First-principles data

formula  space group  case  theory  remark  result  expt.
orthorhombic ordered W$_{0.5}$Mo$_{0.5}$ (001)  Pmmm  4.4 Å thick  PET-MAD-S 1.6 (machine-learned potential)  -  surface energy 3.13 J/m²  -
tetragonal TiNbO$_4$  I$\bar{4}$m2  -  PBEsol  -  net magnetic moment 0.10 μB per atom  -
CdZnSe2  Cm  (010) surface, 10.3 Å film  PBEsol  -  mean distance to the nearest neighbour 2.464 Å; distance between the film's outermost nuclei 8.845 Å; shortest distance between two atoms 2.369 Å  -
rhombohedral LGSe (LiGaSe$_2$)  R3m  -  MACE-MPA-0+D3(BJ) (machine-learned potential)  -  volume 22.8 Å³ per atom  LiGaSe2 (Pna21): volume = 22.98 Å³/atom (diffraction)
rhombohedral ScIn$_2$AlO$_6$  R3  neutral In antisite on the Al site, supercell size: 40 atoms, reference: pure elements  optB88-vdW  doubtful: it includes the strain energy of another functional's geometry  formation energy 5.09 eV  -
indium (In)  -  (001)-oriented slab, with a thickness of about 13 Å  PBE  doubtful  density of states within about 0.2 eV of the Fermi level 0.650 states/eV per atom  -
MnRh  -  (110)-oriented slab, about 8 Å thick, with iron in place of the outermost manganese  PBEsol  -  mean distance to the nearest neighbour 2.532 Å; height between the outermost atoms 6.360 Å; distance from a replaced site to the nearest atom of the rest of the film 2.587 Å  -
rhombohedral germanium monosulfide (GeS)  R3m  (11$\bar{2}$0) face, 15.0 Å thick  r²SCAN  -  ionization potential 4.82 eV  GeS (orthorhombic layered, Pnma): ionisation energy = 5.74 eV (XPS)
orthorhombic ZrPtSi$_2$  Pmc2$_1$  -  PET-OMat-S (machine-learned potential)  doubtful: it relaxed to a cell whose proportions differ from the given one's by over 8%  formation energy -0.60 eV per atom  -
Ni2CuSn  Ama2  -  RPBE  doubtful: it includes the strain energy of another functional's geometry  formation energy -0.03 eV per atom  -
monoclinic Hf$_2$ZrSe$_4$Te$_2$  C2/m  free-standing 2D crystal, 2 ML  LDA  -  work function 5.24 eV  -
tetragonal Pd$_4$Se$_3$O  I$\bar{4}$2m  -  PBEsol  -  density 7.656 g/cm³; mean distance to the nearest neighbour 2.233 Å; lattice constant a 4.809 Å; lattice constant c 12.73 Å; mean distance from O to its 4 nearest neighbours 2.138 Å; mean distance from Se to its 4 nearest neighbours 2.404 Å  -
monoclinic TiNb$_2$Al$_9$  C2/m  neutral Al vacancy defect (site 4 of 4), cell size N$_{atoms}$ = 24  LDA  -  mean outward shift of the defect site's first shell of neighbours -0.021 Å; largest shift of a host atom 0.077 Å  -
C40 NbSi2  P6222  -  PBEsol  -  volume 14.4 Å³ per atom  volume = 14.60 Å³/atom (diffraction)
rhombohedral ZnGe$_2$SiTe$_2$  R3m  free-standing 2D crystal, 1 layer thick  PBE+D3(BJ)  -  cleavage energy 0.62 J/m²  -
Ag2Al2SeS3  C2  -  PBEsol  -  hole mass (harmonic mean over directions) 0.544 m_e; energy of mixing from AgAlSe2 and AgAlS2 in the I-42d structure 3.235 meV/atom  -
monoclinic ordered Si$_{2.5}$Ge$_{1.5}$C  Cm  Sb replacing Si (site 3 of 5), substituted fraction x = 1/15  r²SCAN  doubtful: it includes the strain energy of another functional's geometry  substitution energy 1.49 eV  -
cubic Li$_2$IrIn  F$\bar{4}$3m  neutral Ir vacancy defect, supercell size: 32 atoms, reference: pure elements  PBE  doubtful: it includes the strain energy of another functional's geometry  formation energy 0.22 eV  -
triclinic LiAgAu$_2$I$_8$  P$\bar{1}$  -  r²SCAN  -  calculated widest gap near the Fermi level 1.988 eV; calculated gap between filled and empty levels 0.226 eV  -
CdZnSeTe  R3m  (11-20) surface, 6.4 Å film  HSE06  -  electron affinity 3.47 eV  -
monoclinic TiSnSSe$_3$  Pm  free-standing 2D crystal, 2 ML  PBE+D3(BJ)  -  mean distance to the nearest neighbour 2.539 Å; height between the outermost atoms 9.142 Å; mean spacing of the layers 5.974 Å  -
tetragonal LiAlSi  P4/nmm  neutral Li antisite on the Al site, cell size N$_{atoms}$ = 24  PBEsol  -  density of states within about 0.4 eV of the Fermi level 0.206 states/eV per atom  -
GeSi5N8  I-4  neutral Si vacancy (site 2 of 2), 28-atom cell  LDA  -  calculated widest gap near the Fermi level 2.472 eV; calculated gap between filled and empty levels 0.000 eV  -
HfZrCO  R3m  neutral Zr-on-Hf antisite, 28-atom cell  PBEsol  -  density of states within about 0.4 eV of the Fermi level 0.291 states/eV per atom  -
orthorhombic WMn$_2$B$_4$ (010)  Immm  4.6 Å thick  r²SCAN  doubtful: it includes the strain energy of another functional's geometry  surface energy 3.21 J/m²  -
trigonal zirconium ditelluride (ZrTe$_2$)  P$\bar{3}$m1  free-standing 2D crystal, 1 layer thick  r2SCAN+D3(BJ)+SOC  -  density of states within about 0.2 eV of the Fermi level 0.298 states/eV per atom  -
Co9S8  I4/mmm  neutral Co-on-S antisite (4-fold site), 34-atom cell  r²SCAN  -  density of states within about 0.4 eV of the Fermi level 0.438 states/eV per atom; spin polarisation near the Fermi level 8.94 %; net spin moment of the cell 5.476 μB; largest spin moment on one atom 2.212 μB  -
orthorhombic TiVSi$_4$ (010)  Amm2  5.2 Å thick  PBE  -  surface energy 1.89 J/m²  -
rhombohedral Ti$_8$C$_5$  R$\bar{3}$m  P replacing C (site 2 of 3), substituted fraction x = 1/10  r²SCAN  -  substitution energy 0.35 eV  -
hexagonal ordered Ta$_{0.5}$Nb$_{0.5}$C  P$\bar{6}$m2  -  PET-OMat-S (machine-learned potential)  -  volume 11.3 Å³ per atom  -
trigonal WSSe  P$\bar{3}$m1  free-standing 2D crystal, 4 ML  PBE+D3(BJ)  -  mean distance to the nearest neighbour 2.453 Å; height between the outermost atoms 21.93 Å; mean spacing of the layers 6.204 Å  -
rhombohedral Ti$_3$HfCN$_3$  R3m  Zr replacing Hf, substituted fraction x = 1/4  PBEsol  -  substitution energy 0.02 eV  -